Calculated properties

Calculations on NaTbO2 (Imma) with r2SCAN (remark: doubtful: it includes the strain energy of another functional's geometry) yield a relative energy E_rel (reference: R-3m ordering) of 92.30 meV/atom.
Calculations on C2H3HgClN (P2_1/m) with HSE06+D3(BJ) yield a density of states within about 0.4 eV of the Fermi energy of 0.058 states/eV per atom.
With SevenNet-0+D3(BJ) (machine-learned potential), we obtain for Bi8Te3 (R-3m) a formation energy of -0.11 eV atom⁻¹.
With PBEsol+SOC, we obtain for Ti4FeAl5 (P4/mmm) a density of states within about 0.2 eV of the Fermi energy of 0.923 states/eV per atom.
As measured, unstrained CsCuBr3 (orthorhombic, face-sharing octahedral dimers, C2221) has a band gap of 1.8 eV (powder, 300 K, diffuse reflectance UV-Vis). With PBEsol+DMFT, we obtain for cesium tribromocuprate(II) (CsCuBr3) (I4/mmm) (uniaxially strained by +0.8% along [001]) a computed bandgap energy of 0.52 eV.
With PBEsol+D3(BJ), we obtain for LN-type zinc tin trioxide (biaxial ε∥ = +1.5%, (11-20) plane) a direction-averaged hole mass mh (harmonic mean) of 2.400 m_e.
With PBEsol, we obtain for In2PbMo2O8 (R-3m) (remark: doubtful) an electron effective mass of 1.91 m_e.
With PET-OMat-S (machine-learned potential), we obtain for LiScNbCoCu2Al3 (Pm) a mean atomic volume of 15.3 Å³/atom.
Measurements on unstrained As (R-3m) find a highest zone-centre phonon of 255.7 cm⁻¹ (single crystal, Raman scattering at room temperature). Calculations on gray As (R-3m) (+2.4% biaxial strain in the (0001) plane, other dimensions held) with PBEsol+D3(BJ) (remark: without LO-TO splitting) yield a highest-frequency Γ mode without LO–TO splitting of 221 1/cm.
Calculations on YNiCuZn (R3m) with r2SCAN yield a cell parameter a of 4.160 Å, a unit cell dimension c of 13.52 Å, a density of 6.798 g/cm^3, an average nearest-neighbor distance of 2.520 Å, a minimum first-shell coordination distance d_min of Ni of 2.431 Å and a d_max from Ni to its first coordination shell of 2.981 Å.
Calculations on Ti3FePdNi3 (P4mm) with HSE06 yield a density of states within about 0.2 eV of the Fermi energy of 0.467 states/eV per atom, a spin polarization near the Fermi level of 47.45 % and a highest spin moment of any atom of 3.421 Bohr magnetons.
With PBEsol, we obtain for Ca2LaPt2PdGe3 (Amm2) a formation energy of -0.85 eV atom⁻¹.
With PBEsol, we obtain for Sc4Pt2PdNi (R-3m) (pressurized to 12 GPa) a density of states within about 0.2 eV of the Fermi energy of 0.664 states/eV per atom.
Experimentally, unstrained BaFeO3 (cubic perovskite, Pm-3m) has a saturation moment per atom of 0.7 μB (powder, in a saturating field, magnetisation). With HSE06, we obtain for cubic BaFeO3 (Pm-3m) (uniaxially strained by +1.2% along [001]) a net magnetization of 0.80 μB/atom.
With MACE-MPA-0 (machine-learned potential), we obtain for Pt3CuAl2 (P3m1) (same cell size and shape as Ni3CuAl2) a bulk modulus of 460 GPa.
With PBEsol, we obtain for PbNbS3 (Pm-3m) a mean atomic volume of 21.9 Å³/atom.
With r2SCAN, we obtain for rutile VO2 (P42/mnm) (spins up-down-up-down) a net magnetization of 0.00 μB/atom.
With r2SCAN, we obtain for Zr2Co2Li (Immm) (uniaxially strained by -2% along [010]) (remark: doubtful: the average over energy may be far from the value at the Fermi level itself, and can even change the other way) a density of states within about 0.2 eV of the Fermi energy of 0.790 states/eV per atom.
Calculations on CrMnPt4Al2 (P4mm) with PBEsol yield a density of states within about 0.4 eV of the Fermi energy of 0.516 states/eV per atom and a highest spin moment of any atom of 3.634 Bohr magnetons.
Calculations on L21 MgNi2Sb with PET-OMat-S (machine-learned potential) yield a bulk modulus of 112 GPa.
Calculations on Al2B6N5P3 (P3m1) (uniaxially strained by +1% along [1-100]) with r2SCAN yield a strain averaged over the two transverse directions of -0.234 %.
With HSE06, we obtain for SrCu3InTe4 (Ama2) a computed Eg (direct) of 1.731 eV.
With SG4, we obtain for CuO2F (C222_1) a mean atomic volume of 10.9 Å³/atom.
With HSE06, we obtain for NaCl-type lanthanum monobismuthide a density of states within about 0.4 eV of the Fermi energy of 0.113 states/eV per atom.
With rVV10, we obtain for Y2OS2 (P4/nmm) a formation energy of -2.74 eV atom⁻¹.
With MACE-MPA-0 (machine-learned potential), we obtain for Li5SbO5 (C2/m) a formation energy of -2.00 eV atom⁻¹.
With PBEsol, we obtain for Cu5Rh7 (P3m1) a formation energy of 0.07 eV atom⁻¹.
Calculations on Hf2Ru (I4/mmm) with PET-OMAD-S (machine-learned potential) yield a formation energy of -0.45 eV atom⁻¹.
Calculations on Ca2Sc2O5 (Pbam) (pressurized to 6 GPa) with ωB97X yield a computed Eg (direct) of 10.37 eV.
Calculations on Li2TeS4 (I-42m) with rev-vdW-DF2 yield an electron effective mass of 1.17 m_e.
Calculations on LaYAl2O6 (Pmma) (ordered Pmma structure with 67% unlike-atom pairs) with TPSS (remark: doubtful: it includes the strain energy of another functional's geometry) yield a formation energy of -3.42 eV atom⁻¹.
Calculations on TaV3O8 (R-3) with r2SCAN yield a formation energy of -2.59 eV atom⁻¹.